DFT results

HSE06 hybrid DFT predicts that Ti2InC MAX phase (-1.5% uniaxial strain along [0001]) (remark: without LO-TO splitting) has a highest Γ-point phonon frequency of 653 cm^-1.

mBEEF predicts that C40 vanadium disilicide (P6422, #181) has a DOS within ~0.2 eV of EF of 0.532 states/eV per atom.

r2SCAN+SOC predicts that Y4HfZrZn6 (C2/m, #12) has a DOS within ~0.4 eV of EF of 0.814 states/eV per atom.

DFT (PBEsol) predicts that Al4PAsSb2 (Amm2, #38) has a bulk modulus B0 of 64 GPa.

HSE06 hybrid DFT predicts that Ga3P2As (I-4m2, #119) has a theoretical band gap of 2.17 eV.

DFT (PBEsol) gives Li2Ca2Br5Cl (P1, #1) a polycrystalline longitudinal sound velocity of 3.414 km s⁻¹, a transverse acoustic velocity vT in polycrystalline form of 1.800 km s⁻¹ and an elastic-constant Debye temperature TD of 201.6 K.

As measured, YPO4 (I41/amd) has a volume of 11.94 Å³/atom (diffraction). r2SCAN meta-GGA gives tetragonal yttrium phosphate an atomic volume of 11.9 Å^3/atom.

OFR2 gives SnIn4Te7 (P-3m1, #164) (on the lattice of SnSb4Te7) a DOS within ~0.4 eV of EF of 0.346 states/eV per atom.

PET-OMAD-S (machine-learned potential) predicts that CuPd2 (I4/mmm, #139) (remark: without LO-TO splitting) has a highest Γ-point phonon frequency of 228 cm^-1.

Experiment gives unstrained ZnSiP2 (chalcopyrite, I-42d) a smallest direct gap of 2.96 eV (298 K, at Gamma). DFT (PBEsol) predicts that chalcopyrite-type zinc silicon phosphide (+1% biaxial strain in the (100) plane) has a theoretical Eg (direct) of 1.255 eV.

HSE06 hybrid DFT gives PdNiIn2 (P4/mmm) (remark: doubtful: it includes the strain energy of another functional's geometry) a ΔHf of -0.46 eV/atom.

HISS predicts that Cd3BeS3Te (P3m1, #156) has a theoretical band gap of 1.01 eV.

HSE06 hybrid DFT gives Ba3SrAsBiO (Imm2, #44) an atomic volume of 33.9 Å^3/atom.

DFT (PBEsol) gives Mg4Sn3GeAs8 (P1, #1) a transverse acoustic velocity vT in polycrystalline form of 2.221 km s⁻¹ and an elastic-constant Debye temperature TD of 247.4 K.

PET-OMat-S (machine-learned potential) gives In5GaN4As2 (P1, #1) a ΔHf of 0.02 eV/atom.

r2SCAN meta-GGA predicts that La2AlInO6 (R-3) has a mass per unit volume of 6.876 g/cm³, an average nearest-neighbor distance of 2.035 angstrom, a lattice parameter a of 5.648 angstrom, a unit-cell parameter c of 13.52 angstrom, a mean nearest-neighbour (NN) distance of aluminum for a coordination number of 6 of 1.916 angstrom and a mean nearest-neighbour (NN) distance of indium for a coordination number of 6 of 2.141 angstrom.

DFT (PBEsol) gives TaV2Ru (F-43m, #216) (remark: without LO-TO splitting) a highest Γ-point phonon frequency of 283 cm^-1.

rev-vdW-DF2 gives CaCo2As2 (P-3m1) (remark: doubtful: it includes the strain energy of another functional's geometry) a ΔHf of -0.54 eV/atom.

r2SCAN+SOC predicts that VTi2SiC4 (P3m1) (on the lattice of TaTi2SiC4) has a DOS within ~0.2 eV of EF of 0.335 states/eV per atom.

HSE06 hybrid DFT predicts that TiAu4 (I4/m, #87) has a DOS within ~0.4 eV of EF of 0.478 states/eV per atom.

HSE06+D3 predicts that montroydite (mercury(II) oxide) (+2% biaxial strain in the (001) plane, other dimensions held) (remark: doubtful: two programs disagree under rVV10) has an E_strained − E_unstrained of 3.301 meV atom⁻¹.

HSE06 hybrid DFT gives ZrAuGe (P-6m2, #187) a ΔHf of -0.56 eV/atom.

SevenNet-0+D3(BJ) (machine-learned potential) predicts that InScGe2O7 (C2) (remark: without LO-TO splitting) has a highest Γ-point phonon frequency of 936 cm^-1.

MACE-MPA-0 (machine-learned potential) gives AgAuPbO2 (C2/c, #15) an atomic volume of 18.6 Å^3/atom.

SOGGA11 gives WMo2Ru2 (Fmm2) an atomic volume of 15.3 Å^3/atom.

When LaRhP (I41md) is measured, the electron–phonon coupling constant is 0.52 (by McMillan's formula, review quoting the group's 2014 measurements). r2SCAN meta-GGA predicts that LaRhP (P-6m2, #187) has a phonon contribution to the basal-plane electrical resistivity at 300 K of 50.42 μΩ cm, a phonon contribution to the c-axis resistivity at 300 K of 465.7 μΩ cm, an electron-phonon coupling constant λ of 1.302 and an electronic mean free path at T = 300 K of 2.235 nm.

r2SCAN meta-GGA predicts that Ba2NiLi (R3m, #160) has a DOS within ~0.2 eV of EF of 0.994 states/eV per atom and a mean Fermi velocity ⟨vF⟩ of 2.658 10⁵ m/s.

r2SCAN meta-GGA predicts that V3Ta2NbC6 (P4mm) has a lattice parameter a of 3.067 angstrom, a unit-cell parameter c of 13.02 angstrom, a mass per unit volume of 9.215 g/cm³ and an average nearest-neighbor distance of 2.097 angstrom.

PET-OMat-S (machine-learned potential) predicts that CaPtSiGe2 (I4mm, #107) has a lowest q = 0 optical phonon frequency ν_opt (minus sign if imaginary) of 96.20 cm^-1.

r2SCAN meta-GGA gives Sc2TiSiC (P4/mmm, #123) (remark: without LO-TO splitting) a highest Γ-point phonon frequency of 629 cm^-1.

As measured, unstrained ZrRh3 (Pm-3m) has a volume of 15.06 Å³/atom (diffraction). r2SCAN-L predicts that L12 ZrRh3 (Pm-3m, #221) (+3.6% biaxial strain in the (111) plane) has an atomic volume of 16.2 Å^3/atom.

DFT-LDA gives Sc8Si5C (I-4, #82) (remark: doubtful: it includes the strain energy of another functional's geometry) a mixing energy relative to Sc4C3 and Sc4Si3 in the I-43d structure of 77.60 meV atom⁻¹.